PBEsol predicts that Y4FeRuNi2 in I4/mmm (-2.25% biaxial strain in the (110) plane) (remark: without LO-TO splitting) has a highest zone-center phonon of 230 cm-1. r2SCAN gives CuTlGeS4 in I-4 an elastic Debye temperature of 234.5 K. HSE06 gives tetragonal Na₂Mg₂PSb in No. 99 a computed smallest direct gap of 1.497 eV. PBEsol predicts that orthorhombic HfPdGeSi in No. 31 has a volume of 17.0 Å³/atom. HSE06 gives trigonal Ti₂AgAl₃ in No. 156 (remark: without LO-TO splitting) a highest zone-center phonon of 335 cm-1. r²SCAN+D3(BJ) gives orthorhombic BaYCuS₃ in No. 63 (shear strain of +1.12% between the [001] and [010] directions) an energy relative to the unstrained cell of 0.142 meV/atom and a shear stress of 0.180 GPa. PBEsol predicts that rhombohedral CsRb₂InCl₆ in No. 146 has an electron effective mass of 0.68 m_e. PBEsol predicts that rhombohedral zinc zirconate in No. 148 has a shear modulus (Hill average) of 38.61 GPa, a Young's modulus (Hill average) of 107.5 GPa, an elastic constant C11 of 289.0 GPa, an elastic constant C12 of 169.3 GPa and an elastic constant C13 of 99.56 GPa. optPBE-vdW gives orthorhombic AgCuAl in No. 69 a density of states within about 0.2 eV of the Fermi level of 0.327 states/eV per atom. PET-OMat-S (machine-learned potential) gives monoclinic Ca₄TaNbAs₆ in No. 5 a bulk modulus of 49 GPa. PBEsol+SOC predicts that tetragonal Rb₂MnCl₅Br in No. 107 has a largest spin moment on one atom of 2.906 μB and a largest orbital moment on one atom, in size of 0.003 μB. Experiment gives ZnS (10-layer polytype, P63mc) a volume of 19.76 Å³/atom (diffraction). r²SCAN+D3(BJ)-ATM predicts that tetragonal zinc monosulfide in No. 136 has a volume of 20.3 Å³/atom. HSE06 gives cubic LiBa₂RuO₆ in No. 225 (remark: doubtful: it includes the strain energy of another functional's geometry) a formation energy of -1.77 eV/atom. PET-OMat-S (machine-learned potential) predicts that V4AgAlC2 in P-6m2 (remark: without LO-TO splitting) has a highest zone-center phonon of 686 cm-1. PET-MAD-S 1.6 (machine-learned potential) gives orthorhombic ordered AlP₀.₂₅As₀.₇₅ in No. 25 (remark: without LO-TO splitting) a highest zone-center phonon of 412 cm-1. r2SCAN gives rhombohedral CoPtGe₂Si₂ in No. 166 (at the lattice parameters of CoNiGe₂Si₂) a resistivity times mean free path, ρλ (along c) of 21.31 10⁻¹⁶ Ω m². LDA gives Ba2ScAgO4 in P4/mmm a formation energy of -2.79 eV/atom. HSE06 predicts that rhombohedral ordered Sc₀.₆Al₀.₄N in No. 166 (+3% equibiaxial strain in (0001)) (remark: without LO-TO splitting) has a highest zone-center phonon of 735 cm-1. PET-OMAD-S (machine-learned potential) gives cubic ordered Hg₀.₇₅Mg₀.₂₅S in No. 215 a lowest optical phonon at the zone centre (negative if imaginary) of 20.00 cm⁻¹, a mean lattice thermal conductivity at 300 K of 0.753 W/(m K) and a mean lattice thermal conductivity at 300 K with a single isotope of each element of 0.753 W/(m K). HSE06 predicts that tetragonal ZrNbSn in No. 139 ((110)-plane biaxial strain: +3%, cell clamped out of plane) (remark: without LO-TO splitting) has a highest zone-center phonon of 224 cm-1. HISS+SOC gives tetragonal Ta₂Ti₂GeSi in No. 99 (shear strain of +0.75% between the [110] and [001] directions) a computed band gap of 0.00 eV. vdW-DF2 predicts that Ta2WSi6 in C222 has a computed band gap of 0.00 eV. optB86b-vdW gives orthorhombic Hf₂Pb₂CGe₃ in No. 25 a density of states within about 0.2 eV of the Fermi level of 0.603 states/eV per atom. PBEsol predicts that tetragonal IrCo₂Ga₃ in No. 123 has a density of states within about 0.4 eV of the Fermi level of 0.467 states/eV per atom, a spin polarisation near the Fermi level of 9.06 %, a highest zone-centre vibration of the computed cell of 270.9 cm⁻¹ and a largest spin moment on one atom of 0.295 μB. r2SCAN predicts that trigonal MgCd₂S₃ in No. 156 (-1% equibiaxial strain in (0001)) (remark: without LO-TO splitting) has a highest zone-center phonon of 381 cm-1. LDA (VWN) predicts that monoclinic Ti₂Au₃ in No. 12 has a density of states within about 0.2 eV of the Fermi level of 1.267 states/eV per atom, a spin polarisation near the Fermi level of 19.60 % and a largest spin moment on one atom of 0.259 μB. HSE06 predicts that orthorhombic ZrTa₂MoB₄ in No. 25 has a computed band gap of 0.00 eV. PET-OMat-S (machine-learned potential) predicts that tetragonal MnFeZn₄ in No. 123 has an elastic constant C44 of 59.49 GPa, a Poisson's ratio (Hill average) of 0.320, a longitudinal speed of sound in a polycrystal of 4.369 km/s, a transverse speed of sound in a polycrystal of 2.248 km/s and an elastic Debye temperature of 314.0 K. PBEsol predicts that monoclinic BaNi₂Al₂ in No. 12 has a formation energy of -0.28 eV/atom. HISS predicts that monoclinic Cd₃HgSb₄AsP₃ in No. 8 has a volume of 23.9 Å³/atom. PBEsol gives cubic PtGeS in No. 198 a highest zone-centre vibration of the computed cell of 348.4 cm⁻¹, a Poisson's ratio (Hill average) of 0.268, a longitudinal speed of sound in a polycrystal of 5.193 km/s, a transverse speed of sound in a polycrystal of 2.925 km/s and an elastic Debye temperature of 378.5 K. PET-OMAD-S (machine-learned potential) gives rhombohedral Ga₅P₂As₂Sb in No. 160 (+0.5% equibiaxial strain in (101̄0)) a volume of 22.8 Å³/atom.